Computed values

Co2Ni2Si3Ge (Pm) (1 + 1 superlattice) was studied in GGA-PBE, where its density equals 6.593 g/cm³, its mean distance to the nearest neighbour equals 2.293 Å, its lattice constant a equals 5.276 Å, its lattice constant b equals 3.198 Å, its lattice constant c equals 5.853 Å and its β of the conventional cell equals 90.08 °.
Within PET-OMat-S (machine-learned potential), Zn3Cd3S2Se2Te2 (Pc) (2 + 2 superlattice) is found to have a volume of 27.2 Å³/atom.
Within PBE+D3(BJ), a freestanding sheet of Bi2SeTe2 is found to have a formation energy of -0.22 eV/atom.
NaBiTe2 (I4_1/amd) was studied in GGA-PBEsol, where its volume equals 31.6 Å³/atom.
Hg4Se2TeS (P3m1) (2 + 2 superlattice) was studied in Stillinger-Weber (force field), where its volume equals 28.6 Å³/atom.
Experimentally, YTaO4 (P2/c) has a volume of 12.22 Å³/atom (diffraction). YTaO4 (I-4m2) was studied in MACE-MPA-0 (machine-learned potential), where its volume equals 15.2 Å³/atom.
Within GGA-PBE, ordered NbAs0.5P0.5 (Cm) is found to have a formation energy of -0.86 eV/atom.
Ti4Ta2AlCrC4 (P-6m2) (1 + 1 superlattice) was studied in r²SCAN (remark: doubtful: it includes the strain energy of another functional's geometry), where its formation energy equals -0.71 eV/atom.
Within PBE+D3(BJ), a freestanding sheet of GaTe (two layers, parallel, Te over Te) is found to have an electron affinity of 3.94 eV.
Within optB86b-vdW, a freestanding sheet of WSeTe (remark: doubtful) is found to have an ionization potential of 4.75 eV.
ordered Mg0.5Cd0.5Te (P-4m2) was studied in GGA-PBEsol, where its lattice constant a equals 4.581 Å, its lattice constant c equals 6.441 Å, its density equals 4.815 g/cm³, its mean distance to the nearest neighbour equals 2.793 Å and its mean distance from Cd to its 4 nearest neighbours equals 2.814 Å.
CaZrIr4 (Pmma) (2 + 2 superlattice) was studied in GGA-PBEsol, where its density of states within about 0.4 eV of the Fermi level equals 0.730 states/eV per atom.